Simulation summary

magnesium tetraboride [Pnma, no. 62] by r²SCAN -> lattice constant a 5.488 Å, lattice constant b 4.378 Å, lattice constant c 7.380 Å [measured: a = 5.464, b = 4.428, c = 7.472 Å (diffraction, on the paper's own axes)]
BaMn2P2 [I4/mmm, no. 139] by PBE+U -> lattice constant a 4.163 Å, lattice constant c 13.289 Å [measured: a = 4.038, c = 13.065 Å (ThCr2Si2-type tetragonal, 300 K, powder XRD)]
LuMnO3 [P63cm] by PBE -> lattice constant a 6.049 Å, lattice constant c 11.471 Å [measured: a = 6.038, c = 11.361 Å (293 K, diffraction)]
kesterite CZGS [I-4, no. 82] by r2SCAN+rVV10 -> lattice constant a 5.285 Å, lattice constant c 10.486 Å [measured: a = 5.343, c = 10.511 Å (295 K, neutron powder Rietveld refinement)]
hexagonal Mn5Si3 by BEEF-vdW -> lattice constant a 6.925 Å, lattice constant c 4.810 Å [measured: a = 6.912, c = 4.81 Å (hexagonal)]
Tl2Hg3Te4 [C2/c, no. 15] by r2SCAN+D4 -> lattice constant a 12.920 Å, lattice constant b 7.445 Å, lattice constant c 14.108 Å, cell angle β 116.92 degrees
monoclinic Ga2S3 [Cc] by vdW-DF2 -> lattice constant a 11.566 Å, lattice constant b 6.642 Å, lattice constant c 7.308 Å, cell angle β 121.12 degrees [measured: a = 11.127, b = 6.412, c = 7.038 Å (monoclinic alpha'-Ga2S3, 300 K, powder XRD, on the paper's own axes)]
NaAl11O17 [P63/mmc] by SCAN -> lattice constant a 5.584 Å, lattice constant c 22.532 Å [measured: a = 5.58, c = 22.45 Å (β-alumina)]
C15 ZrZn2 [Fd-3m, no. 227] by vdW-DF3-opt2 -> lattice constant a 7.334 Å [measured: a = 7.396 Å (cubic, X-ray diffraction)]
KTP-type rubidium titanyl phosphate by PBE0 -> lattice constant a 12.985 Å, lattice constant b 6.520 Å, lattice constant c 10.547 Å [measured: a = 12.995, b = 6.518, c = 10.582 Å (diffraction, on the paper's own axes)]
chalcocyanite (copper sulphate) by r²SCAN -> lattice constant a 8.385 Å, lattice constant b 6.662 Å, lattice constant c 4.878 Å [measured: a = 8.39, b = 6.69, c = 4.83 Å (diffraction, on the paper's own axes)]
Ag6Mo10O33 [P-1, no. 2] by PBE+D3 -> lattice constant a 7.554 Å, lattice constant b 8.278 Å, lattice constant c 11.307 Å, cell angle α 81.40 degrees, cell angle β 78.34 degrees, cell angle γ 74.11 degrees
chalcopyrite-type zinc silicon phosphide by vdW-DF-cx -> lattice constant a 5.370 Å, lattice constant c 10.467 Å [measured: a = 5.4, c = 10.441 Å (chalcopyrite, 298 K)]
rock salt lanthanum monoselenide [Fm-3m, no. 225] by r²SCAN -> lattice constant a 6.109 Å [measured: a = 6.067 Å (fcc)]
lithium yttrium fluoride [I4_1/a, no. 88] by LDA -> lattice constant a 5.063 Å, lattice constant c 10.541 Å [measured: a = 5.17, c = 10.74 Å (single crystal)]
BiSbTeSe2 [R3m, no. 160] by r2SCAN+rVV10 -> lattice constant a 4.174 Å, lattice constant c 29.811 Å [measured: a = 4.16, c = 29.41 Å (powder XRD of crushed crystals)]
KAg2SbS3 [P-1] by r²SCAN -> lattice constant a 6.788 Å, lattice constant b 9.437 Å, lattice constant c 10.984 Å, cell angle α 91.11 degrees, cell angle β 92.92 degrees, cell angle γ 90.28 degrees
demicheleite-(Br) (bismuth sulfide bromide) by PBE+D3 -> lattice constant a 8.167 Å, lattice constant b 4.056 Å, lattice constant c 9.711 Å [measured: a = 8.02, b = 4.01, c = 9.7 Å (diffraction, on the paper's own axes)]
NaSc(SeO3)2 [Pnma, no. 62] by RPBE -> lattice constant a 13.394 Å, lattice constant b 5.615 Å, lattice constant c 8.496 Å [measured: a = 12.807, b = 5.465, c = 8.141 Å (298 K, diffraction, on the paper's own axes)]
Cu2MnIn [Fm-3m] by rev-vdW-DF2 -> lattice constant a 6.157 Å [measured: a = 6.206 Å (L21, 298 K)]
Heusler Pd2ZrAl [Fm-3m, no. 225] by r2SCAN+D4 -> lattice constant a 6.408 Å [measured: a = 6.394 Å (polycrystal, powder X-ray diffraction)]
green phase Gd211 by HSE06 -> lattice constant a 12.288 Å, lattice constant b 5.713 Å, lattice constant c 7.252 Å [measured: a = 12.321, b = 5.724, c = 7.226 Å (diffraction, on the paper's own axes)]
EuBiW2O9 [Pnma, no. 62] by r2SCAN0 -> lattice constant a 32.178 Å, lattice constant b 5.630 Å, lattice constant c 3.984 Å [measured: a = 32.295, b = 5.652, c = 3.985 Å (293 K, diffraction, on the paper's own axes)]
YNiAl [P-62m] by PBEsol -> lattice constant a 6.951 Å, lattice constant c 3.790 Å [measured: a = 7.039 Å (single crystal, single-crystal X-ray diffraction)]
cubic titanium tetrabromide by HSE06 -> lattice constant a 12.374 Å [measured: a = 11.258 Å (cubic, X-ray diffraction)]
Nb3Se5Cl7 [P2_1/m, no. 11] by PBEsol -> lattice constant a 7.979 Å, lattice constant b 12.530 Å, lattice constant c 8.272 Å, cell angle β 110.14 degrees
awaruite (FeNi3) by r2SCAN+D4 -> lattice constant a 3.504 Å [measured: a = 3.55 Å (cP4)]
K2NiF4-type Ba2ZrS4 by r²SCAN -> lattice constant a 4.984 Å, lattice constant c 15.891 Å [measured: a = 4.854, c = 15.911 Å (single crystal, 100 K, single-crystal X-ray diffraction)]
jeppeite (potassium hexatitanate) by vdW-DF-cx -> lattice constant a 15.566 Å, lattice constant b 3.794 Å, lattice constant c 9.114 Å, cell angle β 99.66 degrees
NaIn(TeO3)2 [Pbca, no. 61] by rVV10 -> lattice constant a 8.292 Å, lattice constant b 13.848 Å, lattice constant c 10.812 Å [measured: a = 8.265, b = 13.568, c = 10.673 Å (298 K, diffraction, on the paper's own axes)]
KInSe2 [C2/c] by revTPSS -> lattice constant a 11.548 Å, lattice constant b 11.562 Å, lattice constant c 15.846 Å, cell angle β 100.43 degrees
diamond (carbon) by PBE -> lattice constant a 3.572 Å [measured: a = 3.6 Å (diamond)]